DFT results

Crystal	Symmetry	System	Theory	Result	observed
rhombohedral Al2ScInN4	R-3m	-	r2SCAN meta-GGA	theoretical min. direct gap 2.856 eV	-
B2 RuGa	-	at 1.5 GPa	DFT (PBE)	volume per atom 13.9 Å³ per atom	RuGa (Pm-3m) at ambient pressure: volume 13.64 Å³/atom (diffraction)
tetragonal AgIr	P4/mmm	-	DFT (PBEsol)	volume per atom 15.3 Å³ per atom	-
AlB2-type VB2	-	at 10 GPa	DFT (PBEsol)	near-Fermi-level density of states (DOS, window half-width ≈ 0.2 eV) 0.372 states/eV per atom; average Fermi velocity 5.237 10⁵ m/s; intraband plasma frequency ωp (isotropic average) 6.355 eV; bare in-plane plasma frequency ωp,ab 6.067 eV; ħω_p,c 6.896 eV; direction-averaged ρλ 6.929 10⁻¹⁶ Ω m²	-